Simulation summary

crystal  symmetry  system  method  remark  result  observed
niobium disulphide (NbS2)  -  neutral niobium-site vacancy (V_Nb) in a sheet, 36-atom cell  GFN1-xTB (tight binding)  -  density of states N(E) averaged over approximately EF ± 0.4 eV 0.905 states/eV per atom  -
CsGaS2-mC16  C2/c  -  GGA-PBE  -  minimum nearest-neighbour distance 2.325 angstrom  -
rhombohedral arsenic  -  -  LDA  -  density of states N(E) averaged over approximately EF ± 0.4 eV 0.138 states/eV per atom  -
theta-TaN  P-6m2  Sb substituting for Ta, 1 in 18  GGA-PBEsol  -  a-axis length 2.933 angstrom; unit-cell edge length c 2.896 angstrom; average bond length at the dopant site (6 nearest neighbors) 2.372 angstrom; per-atom volume change ΔV/V0 1.274 %  -
BiSbTe3  P2/m  sheet, 1 layer  PBE+D3(BJ)  -  calculated smallest direct gap 1.041 eV  -
orthorhombic bismuth(III) phosphate (BiPO4)  Cmcm, no. 63  (001) surface, 14.4 Å film  LDA  -  CBM depth below vacuum 3.8 eV  -
trigonal Zn3SeTe2  P3m1, no. 156  -  Stillinger-Weber (force field)  -  minimum optical phonon frequency ω_min at the Γ point (imaginary modes negative) 54.86 cm-1  -
orthorhombic bismuth triselenide (001)  Pnma, no. 62  5.7 Å film  GGA-PBE  -  CBM depth below vacuum 4.4 eV  -
MoSn3S8  R-3m  Al substituting for Sn, 1 in 6  GGA-PBE  doubtful  density of states N(E) averaged over approximately EF ± 0.4 eV 0.414 states/eV per atom  -
hexagonal CaCdGeP2 (11-20)  P63mc, no. 186  7.9 Å film  GGA-PBEsol  -  CBM depth below vacuum 4.6 eV  -
monoclinic BiSb3SeTe5  Cm, no. 8  iodine dopant on a selenium site (I_Se), 1 in 4  PBE+D3(BJ)  -  calculated energy gap between occupied and unoccupied states 0.000 eV  -
rhombohedral Pb2STe (11-20)  R-3m, no. 166  6.7 Å film  HSEsol  -  calculated smallest direct gap 0.542 eV  -
orthorhombic CdMg3O4  Amm2, no. 38  -  GGA-PBE  -  maximum zone-centre phonon frequency ω_max of the modelled cell 577.3 cm-1  -
monoclinic Hf3S4Se2  Cm, no. 8  -  vdW-DF-cx  -  hole eff. mass (directional harmonic avg.) 0.302 m_e  -
LaYTa2O8  P2  neutral La-on-Ta antisite (site 2 of 2), 24-atom cell, from the pure elements  MACE-MPA-0 (machine-learned potential)  -  formation enthalpy 3.9 eV  -
NaO2  -  (010) film, about 8 Å thick  GGA-PBEsol  -  calculated band gap 0.0 eV  -
PtInGa  F-43m  Pd substituting for Pt, 1 in 8  GGA-PBEsol  -  ΔE_sub 0.2 eV  -
tetragonal CdSnS2 (110)  P4/mmm, no. 123  11.1 Å film  GGA-PBEsol  -  density of states N(E) averaged over approximately EF ± 0.2 eV 0.156 states/eV per atom  -
rhombohedral Ga2TeSe  R3m, no. 160  2D slab, 4 layers  LDA  doubtful  valence band maximum below the vacuum level 4.6 eV  -
monoclinic BiSb3Te6  Cm, no. 8  neutral antimony-site vacancy (V_Sb) (site 2 of 3), 30-atom cell  PBE+D3(BJ)  -  calculated widest gap in the density of states around EF 0.328 eV; calculated energy gap between occupied and unoccupied states 0.000 eV  undoped BiSb3Te6 (alloy, R-3m): band gap = 0.17 eV (FTIR absorption edge)
orthorhombic Ga2B2SbP3  Fmm2, no. 42  -  GGA-PBE  -  crystallographic density Dx 4.440 g/cc; average nearest-neighbour interatomic distance 2.156 angstrom; a-axis length 7.187 angstrom; b-axis length 7.321 angstrom; unit-cell edge length c 10.68 angstrom; mean bond length at the P site for 4-fold coordination 2.206 angstrom  -
rhombohedral InSbSe3  R3m, no. 160  2D slab, 1 layer  rVV10  doubtful  CBM depth below vacuum 4.9 eV  -
vanadium aluminum carbide MAX phase (10-10)  -  7.5 Å film  GGA-PBEsol  -  work function φ 4.0 eV  -
Pt2Mo-type MoNi2  Immm  (001) surface, 7.6 Å film  GGA-PBE  -  work function φ 5.2 eV  -